crystal  symmetry  case  functional  remark  result  measured
CsI₃K₂  P3̄m1, trigonal  using the RbK₂I₃ cell parameters  DFT-PBEsol  without LO-TO splitting  highest-frequency Γ mode without LO–TO splitting 131 1/cm  -
cubic indium mononitride  -  (001)-plane biaxial strain: +1.2%  DFT-PBEsol  -  total energy per atom referenced to zero strain 1.650 meV atom⁻¹; mean in-plane normal stress in the tension-positive convention 1.488 GPa  -
Hf₂S₄SeTeZr  Cm, monoclinic  -  HSE06+D3(BJ)  -  computed energy gap 0.48 eV  -
gallium(III) antimonide  -  -  AFQMC  -  volume per atom 28.1 A^3/atom  -
Mg4Te3Se  P63mc  -  PET-OMat-S (machine-learned potential)  -  formation energy per atom -0.97 eV atom⁻¹  -
HLiPr₂S₃  Immm, orthorhombic  -  MACE-MPA-0 (machine-learned potential)  without LO-TO splitting  highest-frequency Γ mode without LO–TO splitting 878 1/cm  -
AgMgPdZr  F4̄3m, cubic  -  DFT-PBEsol  -  lowest zone-center optical phonon frequency (negative if imaginary) 81.42 1/cm; electron-phonon coupling constant λ 0.692; electron mean free path λ (300 K) 2.813 nm  -
Fe3Ge  Pm-3m  -  PBEsol+SOC  -  DOS within ~0.4 eV of E_F 0.932 states/eV per atom; maximum site-projected spin moment 2.107 Bohr magnetons; maximum absolute local orbital moment 0.059 Bohr magnetons  ordered moment = 2.2 μB (for Fe, by magnetisation measurements)
Au₂CdHfSe₂Te₂  Fmm2, orthorhombic  -  AM05  -  harmonic mean of the directional hole effective masses 0.508 m_e  -
Li2AcAlSe3S  Cm  -  hybrid DFT (HSE06)  -  computed energy gap 3.12 eV  -
Ge2Si  I41/amd  -  PET-MAD-S 1.6 (machine-learned potential)  -  volume per atom 21.8 A^3/atom  -
NSnTi₂  R3̄m, rhombohedral  -  hybrid DFT (HSE06)  -  DOS within ~0.2 eV of E_F 0.477 states/eV per atom; average Fermi velocity 5.379 10⁵ m/s  -
RuTiAl  I4mm  -  vdW-DF2  doubtful: it includes the strain energy of another functional's geometry  formation energy per atom -0.56 eV atom⁻¹  -
AsMg₂Pt₃  R3̄m, rhombohedral  -  DFT-PBEsol  -  formation energy per atom -0.62 eV atom⁻¹  -
Au₃KNa₂PSb  R3m, rhombohedral  -  DFT (r2SCAN)  -  volume per atom 24.9 A^3/atom  -
FeTaTe3  P21/m  -  DFT (r2SCAN)  -  DOS within ~0.4 eV of E_F 0.510 states/eV per atom; spin polarization P close to the Fermi level -35.41 %; maximum site-projected spin moment 2.692 Bohr magnetons  -
BeO₆Zn₅  P31m, trigonal  -  DFT (r2SCAN)  -  mean κ_lat (T = 300 K) 19.96 W/m·K; κ_L perpendicular to c at 300 K 18.86 W/m·K; c-axis phonon thermal conductivity κ_ph at T = 300 K 22.17 W/m·K; average κ_L at 300 K (isotopically pure) 21.28 W/m·K  -
ClF  P21/c  at 6 GPa  DFT (LDA)  without LO-TO splitting  highest-frequency Γ mode without LO–TO splitting 654 1/cm  -
Mg3Zn2S3Se2  R3m  -1.5% uniaxial strain along [1-100]  DFT (r2SCAN)  -  total energy per atom referenced to zero strain 1.079 meV atom⁻¹; σ (uniaxial, tension positive) -0.999 GPa  -
InLiSc₂  Cmcm, orthorhombic  -  r2SCAN+rVV10+SOC  -  DOS within ~0.2 eV of E_F 0.859 states/eV per atom  -
Cd₅Mg₂STe₆  R3m, rhombohedral  (0001)-plane biaxial strain: +1.2%  hybrid DFT (HSE06)  -  computed energy gap 1.31 eV  -
Ag₃Pd₂  C2/m, monoclinic  -  hybrid DFT (HSE06)  -  lowest zone-center optical phonon frequency (negative if imaginary) 111.4 1/cm  -
MnNa₂SnTe₄  P4̄, tetragonal  -  DFT (r2SCAN)  doubtful: it relaxed to a cell whose proportions differ from the given one's by over 8%  K_0 19 GPa  -
PbSiSn₂  P3m1, trigonal  at 3 GPa  r2SCAN+SOC  -  DOS within ~0.2 eV of E_F 0.161 states/eV per atom  -